First-principles data

As measured, CO2 (Pa-3) has a volume of 14.82 Å³/atom (150 K, diffraction). When monoclinic carbon dioxide [P2₁/c] is calculated with PET-OMAD-S (machine-learned potential), the atomic volume is 7.5 A^3/atom. We ran r²SCAN on HfNi2Si2 [I4/mmm] and found that its atomic volume is 13.3 A^3/atom. When rhombohedral Al₃NO₇ [R3m] is calculated with MACE-MPA-0 (machine-learned potential), the atomic volume is 10.7 A^3/atom. When monoclinic K₂LiYb₃S₆ [C2/m] is calculated with HSE12 (remark: doubtful: a missing or small moment may come from starting with too little spin, or none), the calculated energy gap is 0.00 eV. We ran PBEsol on cubic Ca₂CoPO₆ [Fm3̄m] and found that its atomic volume is 9.8 A^3/atom. When Sr2BiSbO4BrCl [Pm] (at 4 GPa) is calculated with HSE12s, the calculated energy gap is 4.46 eV. When orthorhombic In₂Ga₂AlSb₅ [C222₁] is calculated with PET-OMat-S (machine-learned potential), the atomic volume is 32.6 A^3/atom. When LiMnSb [P4/nmm] is calculated with r²SCAN (remark: not the ground state; doubtful), the atomic volume is 23.5 A^3/atom. We ran GAM on monoclinic Ti₃Co₂PtSi₃ [Cm] (remark: doubtful: it includes the strain energy of another functional's geometry) and found that its formation energy is -0.22 eV per atom. In experiments on ZrO2 (monoclinic, P21/c), the smallest direct gap is 5.3 eV (electron energy loss spectroscopy). When anatase-type zirconium(IV) oxide is calculated with HSE06@PBE, the calculated E_g (direct) is 6.121 eV. When cubic TaNi [Pm3̄m] is calculated with WC, the DOS within ~0.2 eV of E_F is 1.336 states/eV per atom and the mean magnitude of the group velocity on the Fermi surface is 3.437 10⁵ m/s. When orthorhombic Sn₄S₃Te [Cmmm] (at 6 GPa) is calculated with PET-OMat-S (machine-learned potential), the atomic volume is 24.5 A^3/atom. When orthorhombic Si₁₃C [Imm2] is calculated with HSE06, the calculated E_g (direct) is 0.474 eV. When Fe4Co4SiGe3 [Pm] is calculated with HSE12s (remark: doubtful: the cells may be in different spin or electronic states, so their differences needn't come from the stated change), the net spin moment is 1.49 μ_B/atom. When monoclinic C₂HgN₂Se₂ [P2₁/c] (-3% uniaxial strain along [010], other dimensions held) is calculated with r2SCAN+D3(BJ), the calculated energy gap is 2.28 eV. When rhombohedral Hg₂Zn₃S₅ [R3m] (-3% uniaxial strain along [1-100]) is calculated with r²SCAN, the elastic strain energy is 3.974 meV per atom and the applied uniaxial stress (σ > 0 for tension) is -1.887 GPa. When trigonal Ni₂AuIn₂ [P3m1] is calculated with PET-OMat-S (machine-learned potential), the formation energy is -0.15 eV per atom. When trigonal Au₃Ag₄Cu₂Bi₃ [P3m1] (on the lattice of Au3Ag4Cu2Sn3) is calculated with HSE06, the DOS within ~0.4 eV of E_F is 0.288 states/eV per atom. We ran MACE-MPA-0 (machine-learned potential) on monoclinic CdFe₃N₄ [Pc] and found that its Voigt–Reuss–Hill shear modulus is 32.69 GPa, its E_VRH is 87.55 GPa, its VRH Poisson's ratio is 0.339, its longitudinal sound speed in the polycrystalline material is 4.625 km/s, its transverse elastic wave velocity in the polycrystal is 2.281 km/s and its Θ_D (elastic) is 341.8 K. When tetragonal BaBi₂PdO₅ [P4/mbm] is calculated with mTASK, the hole effective mass m_h* harmonically averaged over directions is 1.141 m0 and the median photon energy of the optical transitions is 5.801 eV. We ran rMS-RPBEl on tetragonal Mn₂RuGaN [P4/mmm] and found that its atomic volume is 12.1 A^3/atom. When tetragonal FePdSb [P4/nmm] (spins up-up-down-down) is calculated with HSE06 (remark: doubtful), the energy difference E − E(ferromagnetic start) is 159.4 meV per Fe atom. When Zr4N2SbS [P-6m2] is calculated with HISS, the atomic volume is 15.9 A^3/atom. When Hf2Cu2SnSiAs2 [P-4m2] is calculated with HSE06 (remark: without LO-TO splitting), the ω_max(Γ) is 329 cm⁻¹.